WMo2S6, ultrathin sheet, under an in-plane biaxial strain of +3% by DFT (PBEsol) -> computed smallest direct gap 1.129 eV
monoclinic GaB3NPAs2 (space group No. 8) by DFT (PBEsol) -> volume 12.6 Å³ per atom
InGaAl5As7 (space group R3m) by hybrid DFT (HSE06) -> formation energy -0.55 eV per atom
monoclinic Zn2Sb2O7 (space group No. 12), uniaxial ε_[001] = +2.4%, ε⊥ = 0 by r2SCAN50 -> computed band gap 6.71 eV
cubic TaPt7 (space group No. 225) by RPA@r2SCAN -> formation energy -0.36 eV per atom
alpha-Sr2VO4, biaxial ε∥ = -0.75%, (001) plane by PBEsol+DMFT -> computed band gap 0.00 eV [experimental value: Sr2VO4 (I4/mmm): band gap 0.2 eV (film, optical conductivity)]
BaLaFeSnO6 (space group Pc), spins ferromagnetic by hybrid DFT (HSE06) -> net magnetic moment 0.50 μB per atom
HfTiMoPd (space group P4mm), +1.2% biaxial strain in the (001) plane by SCAN -> volume 16.8 Å³ per atom